Simulation summary

| Crystal | Symmetry | Case | measured | Theory | Remark | Result |
|---|---|---|---|---|---|---|
| silver hydrogen phosphate | P3₁12 | Li replacing Ag (Li_Ag) (5-fold site), on 1 of 6 sublattice sites | - | DFT-HSE06 | - | calculated widest gap near the Fermi level 3.081 eV; calculated gap between filled and empty levels 3.081 eV |
| half-Heusler lithium zinc arsenide | - | neutral interstitial As (Asᵢ), supercell size: 48 atoms | undoped LiZnAs (F-43m): band gap = 1.51 eV | DD-r²SCANH | doubtful | calculated widest gap near the Fermi level 0.567 eV |
| calcite calcium carbonate | R-3c | - | - | B3LYP | - | calculated widest gap near the Fermi level 7.346 eV; calculated gap between filled and empty levels 7.346 eV |
| KAsS₃ | P2₁ | neutral K vacancy (V_K), supercell size: 30 atoms | - | DFT-HSE06 | - | calculated widest gap near the Fermi level 2.600 eV; calculated gap between filled and empty levels 0.000 eV |
| Sn₅Ge₃Si₆ | P1 | neutral Ge-on-Si antisite (Ge_Si) (next to 1 Ge and 3 Sn), supercell size: 28 atoms | - | DFT-HSE06 | - | calculated widest gap near the Fermi level 0.567 eV; calculated gap between filled and empty levels 0.567 eV |
| copper antimony disulfide | P-1 | neutral S vacancy (V_S) (4-fold site), supercell size: 32 atoms | CuSbS2 (Pnma): optical gap = 1.4 eV (taken as an indirect edge, at an unstated temperature, by diffuse reflectance, on a powder) | HSEsol | - | calculated widest gap near the Fermi level 1.324 eV; calculated gap between filled and empty levels 1.324 eV |
| Zn₃Cd₂MgSe₆ | P3m1 | neutral Mg-on-Cd antisite (Mg_Cd) (site 1 of 2), supercell size: 36 atoms | - | DFT-HSE06 | - | calculated widest gap near the Fermi level 2.070 eV; calculated gap between filled and empty levels 2.070 eV |
| SrO₆Cl₂ | Fdd2 | - | - | DFT-HSE06 | - | calculated widest gap near the Fermi level 7.163 eV; calculated gap between filled and empty levels 7.163 eV |
| SrBa₂S₃ | P-3m1 | Ca replacing Ba (Ca_Ba), on 1 of 18 sublattice sites | - | DFT-HSE06 | - | calculated widest gap near the Fermi level 3.190 eV; calculated gap between filled and empty levels 3.190 eV |
| AgCd2InS4 | I-42m | Pb substituting for In, 1 in 5 | - | DFT-HSE06 | doubtful | calculated widest gap near the Fermi level 0.486 eV; net spin moment of the cell 1 μB |
| Rb₂AsOF₅ | I4mm | - | - | HSEsol | - | calculated widest gap near the Fermi level 5.484 eV; calculated gap between filled and empty levels 5.484 eV |
| CaSnO3 | R-3 | Ga substituting for Sn, 25% Ga | undoped CaSnO3 (R-3): band gap = 4.4 eV (powder, optical absorption) | DFT-r2SCAN | - | calculated widest gap near the Fermi level 3.830 eV; calculated gap between filled and empty levels 0.000 eV |
| Mo₃WSe₅Te₃ | Pm | - | - | SCAN | - | calculated widest gap near the Fermi level 0.906 eV; calculated gap between filled and empty levels 0.906 eV |
| Ag2ZnSiO4 | Pc | - | - | r²SCAN+rVV10 | - | calculated widest gap near the Fermi level 1.008 eV; calculated gap between filled and empty levels 1.008 eV |
| Lu2TaNbO8 | P2 | neutral Lu vacancy (site 2 of 2), 24-atom cell | - | DFT-PBEsol | - | calculated widest gap near the Fermi level 3.084 eV; calculated gap between filled and empty levels 0.000 eV |
| ZnN6 | C2 | C substituting for N (site 6 of 8), 8.33% C | - | LAK | - | calculated widest gap near the Fermi level 2.648 eV; calculated gap between filled and empty levels 1.558 eV |
| MgSr₂TeO₆ | C2/m | S replacing O (S_O) (5-fold site), on 1 of 24 sublattice sites | - | HISS | - | calculated widest gap near the Fermi level 5.213 eV; calculated gap between filled and empty levels 5.213 eV |
| MgCd2Zn4S7 | Cm | neutral Zn-on-Cd antisite (site 2 of 2), 28-atom cell | - | DFT-HSE06 | - | calculated widest gap near the Fermi level 2.974 eV; calculated gap between filled and empty levels 2.974 eV |
| Ga₂InB₂P₅ | R3m | As replacing P (As_P) (site 5 of 5), on 1 of 15 sublattice sites | - | DFT-HSE06 | - | calculated widest gap near the Fermi level 0.568 eV; calculated gap between filled and empty levels 0.568 eV |
| Ag₂SiS₃ | Cmc2₁ | - | - | DD-r²SCANH | - | calculated widest gap near the Fermi level 2.755 eV; calculated gap between filled and empty levels 2.755 eV |
| AlGaBAs₃ | Cm | - | - | HSE12s | - | calculated widest gap near the Fermi level 1.299 eV; calculated gap between filled and empty levels 1.299 eV |
| Zr₂MnIn₂S₆ | C2/m | - | - | DFT-HSE06 | not the ground state | calculated widest gap near the Fermi level 1.113 eV; calculated gap between filled and empty levels 1.113 eV; largest spin moment on one atom 4.548 μB |
| zinc orthovanadate | Cmce | In replacing Zn (In_Zn) (site 1 of 2), on 1 of 6 sublattice sites | undoped Zn3V2O8 (Cmce): band gap = 2.96 eV (powder, UV-vis absorption edge with integrating sphere) | DFT-HSE06 | - | calculated widest gap near the Fermi level 2.911 eV; calculated gap between filled and empty levels 0.381 eV; net spin moment of the cell 1 μB; largest spin moment on one atom 0.439 μB |
| HgCd₃S₃Se | Cm | Au replacing Hg (Au_Hg), on 1 of 4 sublattice sites | - | DFT-HSE06 | doubtful: a missing or small moment may come from starting with too little spin, or none | calculated widest gap near the Fermi level 1.087 eV; net spin moment of the cell 0.000 μB; largest spin moment on one atom 0.000 μB |